DFT results

Q: What does r2SCAN meta-GGA give for cubic RhCsBr3 (Pm-3m, cubic)?
A: The density is 5.43 g/cm³, the energy above competing phases is 128 meV/atom, the cohesive energy is 3.02 eV/atom and the states at Fermi level is 0.16 per eV per atom.

Task: estimate the r2SCAN meta-GGA result for Ti2Cd (I4/mmm).
Answer: density 6.34 g/cm³, cohesive energy 3.56 eV/atom and states at Fermi level 0.56 per eV per atom

Q: What does r2SCAN meta-GGA give for LuPdGe2 (Immm)?
A: The net magnetic moment is 0.00 μB per atom.

Task: estimate the r²SCAN+rVV10 result for MoSBr (P-1).
Answer: formation energy -0.83 eV per atom

Q: What does r²SCAN+rVV10 give for orthorhombic NbCuCs2Se4 (Fddd, orthorhombic)?
A: The shear modulus is 7 GPa and the Young's modulus is 18 GPa.

Task: estimate the DFT (PBE) result for tetragonal Sc2As (P4/nmm, tetragonal).
Answer: calculated band gap 0.00 eV

Task: estimate the r2SCAN meta-GGA result for cubic SiN2 (Pa-3, cubic).
Answer: volume 7.3 Å³ per atom

Task: estimate the r2SCAN meta-GGA result for orthorhombic Co4La2Ba2O11 (Cmmm, orthorhombic).
Answer: calculated band gap 0.47 eV

Q: What does r²SCAN+rVV10 give for monoclinic Sr3Ba2Cl9 (C2, monoclinic)?
A: The largest atomic moment is 0.05 μB.

Experimentally, ZnAl2S4 (Fd-3m) has a volume of 17.88 Å³/atom (diffraction).
Task: estimate the r2SCAN meta-GGA result for ZnAl2S4 (I-4).
Answer: volume 20.9 Å³ per atom

Q: What does r2SCAN meta-GGA give for Ti2Cu3Al (P63/mmc)?
A: The net magnetic moment is 0.52 μB per atom.

Q: What does r2SCAN meta-GGA give for trigonal SnHf2SrBa2O9 (P-3m1, trigonal)?
A: The density is 7.66 g/cm³, the energy above competing phases is 12 meV/atom and the cohesive energy is 6.42 eV/atom.